We ran SevenNet-0 (machine-learned potential) on hafnium(IV) silicate (I-4m2) and found that its formation enthalpy is -2.91 eV/atom. In the lab, HfSiO4 (hafnon (zircon structure), I41/amd) shows a formation enthalpy of -2050.6 kJ/mol (298 K, drop solution calorimetry).
When silver monochloride (Pm-3m) is calculated with PBE+D2 (remark: doubtful: it includes the strain energy of another functional's geometry), the formation enthalpy is -0.38 eV/atom. Experimentally, AgCl (Fm-3m) has a formation enthalpy of -127 kJ/mol (298.15 K).
We ran rev-vdW-DF2 on PtNiGeSi (Pmn2_1) (remark: doubtful: it includes the strain energy of another functional's geometry) and found that its formation enthalpy is -0.47 eV/atom.
When WMoN2 (P3m1) is calculated with PBE (remark: doubtful: it includes the strain energy of another functional's geometry), the formation enthalpy is -0.29 eV/atom.
When Mg2TlInI8 (Cmmm) is calculated with PBEsol, the formation enthalpy is -0.88 eV/atom.
We ran PBEsol on In4Sb3As (P3m1) (remark: doubtful: it includes the strain energy of another functional's geometry) and found that its formation enthalpy is -0.05 eV/atom.
When TiHfS4 (P-3m1) is calculated with PBE (remark: doubtful: it includes the strain energy of another functional's geometry), the formation enthalpy is -1.40 eV/atom.
We ran PET-MAD-S 1.6 (machine-learned potential) on AlBN2 (P-6m2) (remark: doubtful: it includes the strain energy of another functional's geometry) and found that its formation enthalpy is -0.55 eV/atom.
When YVO2Se2 (P-4m2) is calculated with PBE, the formation enthalpy is -1.29 eV/atom.
When HfTa3C4 (C2/m) is calculated with MS2 (remark: doubtful: it includes the strain energy of another functional's geometry), the formation enthalpy is -0.71 eV/atom.
When CsCl-type RuGa is calculated with PBE, the formation enthalpy is -0.29 eV/atom. Experiment gives it a formation enthalpy of -70.8 kJ/mol (powder, high-temperature direct synthesis calorimetry).
We ran revPBE on ZrAl3-type Pd3In (I4/mmm) (started as I4/mmm (form 1)) and found that its formation enthalpy is -0.45 eV/atom.
When paraelectric hexagonal YGaO3 is calculated with PBEsol, the formation enthalpy is -2.80 eV/atom.
When ZnCd2Hg3S3Te3 (Cm) is calculated with WC (remark: doubtful: it includes the strain energy of another functional's geometry), the formation enthalpy is -0.30 eV/atom.
When IrCu3 (R-3m) is calculated with LDA (remark: doubtful: it includes the strain energy of another functional's geometry), the formation enthalpy is 0.13 eV/atom.
We ran PBEsol on LiAlTi2O6 (Pmm2) (remark: doubtful: it includes the strain energy of another functional's geometry) and found that its formation enthalpy is -2.75 eV/atom.
We ran PET-OMat-S (machine-learned potential) on Zn4S2SeTe (P1) (P1 configuration, 50% heteroatomic pairs) and found that its formation enthalpy is -0.66 eV/atom.
We ran PBE on LiBeAs (P4/nmm) and found that its formation enthalpy is -0.49 eV/atom.
We ran PBE on B3As2Sb (Cm) and found that its formation enthalpy is 0.16 eV/atom.
We ran PBE on SrCaZrTiO6 (P4/n) and found that its formation enthalpy is -3.19 eV/atom.
When MoReS3Se (P3m1) is calculated with MACE-MPA-0 (machine-learned potential) (remark: doubtful: it includes the strain energy of another functional's geometry), the formation enthalpy is -0.51 eV/atom.
When Pb3Si5 (Amm2) is calculated with PBEsol, the formation enthalpy is 0.36 eV/atom.
When ZnSn3O4 (Pmm2) is calculated with PBE+D3, the formation enthalpy is -1.15 eV/atom.
We ran r²SCAN+SOC on CaLuScTe2Se2 (P2/m) (remark: doubtful: it includes the strain energy of another functional's geometry) and found that its formation enthalpy is -1.83 eV/atom.
We ran PBE+D3 on GaAlPSb (Pmm2) and found that its formation enthalpy is -0.29 eV/atom.
We ran r2SCAN on Pb2SSe (Pmm2) (remark: doubtful: it includes the strain energy of another functional's geometry) and found that its formation enthalpy is -0.66 eV/atom.
We ran PBE on Y2TiAlO6 (P4/mmm) and found that its formation enthalpy is -3.06 eV/atom.
We ran BLYP on GeSb2Se4 (I-4m2) (remark: doubtful: it includes the strain energy of another functional's geometry) and found that its formation enthalpy is -0.04 eV/atom.
When cubic hafnium(IV) oxide is calculated with MACE-MPA-0 (machine-learned potential), the formation enthalpy is -3.66 eV/atom. In the lab, HfO2 (phase not stated) shows a formation enthalpy of -3.92 eV/atom (298 K).
When MgAlSe2I (P2/m) is calculated with PET-MAD-S 1.6 (machine-learned potential), the formation enthalpy is -0.88 eV/atom.
When Ga5SbAs6 (P3m1) is calculated with PBEsol, the formation enthalpy is -0.15 eV/atom.
When CoAgSn2 (Pmn2_1) is calculated with r2SCAN (remark: doubtful: it includes the strain energy of another functional's geometry), the formation enthalpy is 0.26 eV/atom.